Formula & Symmetry & System & Method & Atomic volume [Å3/atom] & observed \\
\hline
trigonal ordered Mg$_{0.5}$Zn$_{0.5}$O & P3m1 & - & SevenNet-l3i5 (machine-learned potential) & 12.3 & - \\
tetragonal Mg$_{2}$PbSn$_{2}$S$_{5}$ & I4/mmm & - & SevenNet-0 (machine-learned potential) & 22.9 & - \\
wurtzite CdTe & P63mc & - & DFT-LDA & 32.9 & CdTe (F-43m): volume = 34.01 Å³/atom (diffraction) \\
cubic MgPb$_{2}$TeO$_{6}$ & - & - & PET-OMAD-S (machine-learned potential) & 13.0 & volume = 12.72 Å³/atom (diffraction) \\
tetragonal copper monoxide (CuO) & P4$_{2}$/mmc & - & revPBE & 11.7 & CuO (C2/c): volume = 10.13 Å³/atom (diffraction) \\
tetragonal LaBiAl$_{2}$O$_{6}$ & I$\bar{4}$2m & - & GGA-PBE & 11.1 & - \\
orthorhombic Ba$_{3}$ZrTi$_{2}$O$_{9}$ & Pmm2 & -0.8% uniaxial strain parallel to [010] & GGA-PBEsol & 13.4 & - \\
CuPt7 & Fm-3m & - & GFN1-xTB (tight binding) & 16.8 & volume = 14.77 Å³/atom (diffraction) \\
trigonal AuCuSn$_{2}$ & P$\bar{3}$m1 & - & DFT-LDA & 19.8 & - \\
monoclinic CoPd$_{3}$Ge$_{2}$Si$_{2}$ & Pm & - & MACE-MPA-0 (machine-learned potential) & 14.7 & - \\
rhombohedral ordered CuS$_{0.8}$Se$_{0.2}$ & R3m & - & GGA-PBEsol & 17.4 & - \\
tetragonal TiNbRu$_{4}$Al$_{2}$ & P4/mmm & - & PET-OMat-S (machine-learned potential) & 14.5 & - \\